First-principles data

[DFT-HSE06] Rb2PdC2 (#162): theoretical smallest direct gap = 2.67 eV; vs lab value: Rb2PdC2 (P-3m1): smallest direct gap = 2.77 eV (powder, diffuse reflectance)
[G0W0 with spin-orbit coupling] Ba6N3H2I (#164): theoretical band gap = 2.0 eV
[r2SCAN+rVV10] YBH (#63): ΔEf = -0.7 eV/atom
[DFT-r2SCAN] Sc4OsCl4 (#15): ΔEf = -1.7 eV/atom
[DFT-r2SCAN] ThAgPO (P4/nmm): mean atomic volume = 17 Å3/atom
[DFT-HSE06] As2SO6 (#18): theoretical band gap = 5.8 eV
[DFT-r2SCAN] metaboric acid (#1): ΔEf = -2.0 eV/atom; vs lab value: HBO2 (phase not stated): formation enthalpy = -794.25 kJ/mol (298.15 K)
[DFT-r2SCAN] Na2AgSb (#63): mass per unit volume = 4.36 g cm⁻³, E_compound − E_competing phases = -37 meV per atom
[r2SCAN with independent particles and r2SCAN's gap] CaNb2WSe6 (#189), gap: own, wavelength: 589, thickness: 500: independent-particle electronic dielectric constant = 11.46
[DFT-HSE06] Ba2MnCd3As4 (#11): theoretical smallest direct gap = 1.25 eV
[DFT-r2SCAN] CaYCuAs2 (P63mc): mass per unit volume = 5.19 g cm⁻³, E_compound − E_competing phases = 25 meV per atom, cohesive energy per atom = 4.44 eV/atom, total DOS at the Fermi energy = 0.02 per eV per atom
[DFT-r2SCAN] CsInF4 (#127) (remark: without LO-TO splitting): top zone-centre optical mode = 567 cm⁻¹
[DFT-r2SCAN] Na3VO4 (C2): mass per unit volume = 2.71 g cm⁻³, cohesive energy per atom = 4.71 eV/atom; vs lab value: Na3VO4 (cubic): density = 2.722 g/cm³
[r2SCAN, of the electrons alone, at long wavelengths] vacancy-ordered double perovskite Rb2TeCl6 (Fm-3m): optical birefringence = 0.000, refraction index = 1.821; vs lab value: refractive index = 1.867 (K2PtCl6 type, at 589 nm)
[DFT-r2SCAN] RbZn2ScS4 (P-3m1): mean atomic volume = 22 Å3/atom
[r2SCAN+rVV10] NaBiTe2 (#166): net magnetic moment μ = 0.0 μB per atom
[r2SCAN, averaged at 300 K] MgZn2TeO6 (R3): mean hole effective mass mh* = 5.592 m₀
[r2SCAN+rVV10] Eu2SnCl6 (#139): mass per unit volume = 4.32 g cm⁻³, cohesive energy per atom = 4.05 eV/atom, total DOS at the Fermi energy = 0.21 per eV per atom
[r2SCAN+rVV10] Lu2MgSe4 (#227): static k value = 12
[DFT-r2SCAN] Sr2CdUO6 (#14): theoretical smallest direct gap = 2.16 eV
[r2SCAN+D4] TaNbO3Cl4 (#1): mean atomic volume = 22 Å3/atom
[r2SCAN+D4] bismuth thiobromide (#156): mean atomic volume = 30 Å3/atom; vs lab value: BiSBr (Pnma): volume = 26.00 Å³/atom (diffraction)
[DFT-HSE06] PbCuAsO4 (#2): theoretical band gap = 3.3 eV
[DFT-PBEsol] Li5Tl2 (#166): phonon-limited (1/ρ)(dρ/dT) at T = 300 K = 0.36 % per K